Simulation summary

r²SCAN predicts that cubic La7In in Fm-3m (+1.5% uniaxial strain along [110]) has a volume of 34.3 Å³/atom.

AM05 gives tetragonal Rh2AgIn3 in P4/mmm a volume of 17.2 Å³/atom.

PET-OMAD-S (machine-learned potential) predicts that hexagonal Hf4ZnGeC2 in P-6m2 has a shear modulus (Hill average) of 79.75 GPa, a Young's modulus (Hill average) of 200.3 GPa, an elastic constant C11 of 255.8 GPa, an elastic constant C12 of 87.73 GPa, an elastic constant C13 of 79.98 GPa and an elastic constant C33 of 227.0 GPa.

HSE06 gives trigonal Cd2BeS2Te in P3m1 a volume of 24.6 Å³/atom.

DD-RSH-CAM gives tetragonal GaAl2P2Sb in I-4m2 a calculated band gap of 1.65 eV.

r²SCAN predicts that orthorhombic chromium monoboride has a lattice constant a of 2.904 Å, a lattice constant b of 7.794 Å, a lattice constant c of 2.901 Å, a density of 6.352 g/cm³, a mean distance to the nearest neighbour of 1.958 Å and a shortest distance from B to its first shell of neighbours of 1.770 Å. Measurements on it find a = 2.967, b = 7.853, c = 2.927 Å (polycrystal, X-ray diffraction, on the paper's own axes) and a density of 6.2 g/cm³ (single crystal).

WC gives rhombohedral Ba2CaZn3O3S3 in R3 a calculated band gap of 2.28 eV.

r²SCAN gives monoclinic RbNa2Sc3S6 in Cm (remark: doubtful) an electron effective mass of 0.91 m_e.

rVV10 gives TiSSe in Pmn21 (on the lattice of SnSSe) a lowest optical phonon at the zone centre (negative if imaginary) of -53.89 cm⁻¹.

PET-OMat-S (machine-learned potential) predicts that rhombohedral Pt2Ge3S2Se3 in R3m (at 0.5 GPa) has a volume of 19.6 Å³/atom.

GW (G₀W₀@r²SCAN) gives rhombohedral Sr2AgO2Cl in R-3m a calculated smallest direct gap of 4.641 eV.

r²SCAN gives cubic Ra2ZrSnO6 in Fm-3m (+1% biaxial strain in the (001) plane) a volume of 15.1 Å³/atom.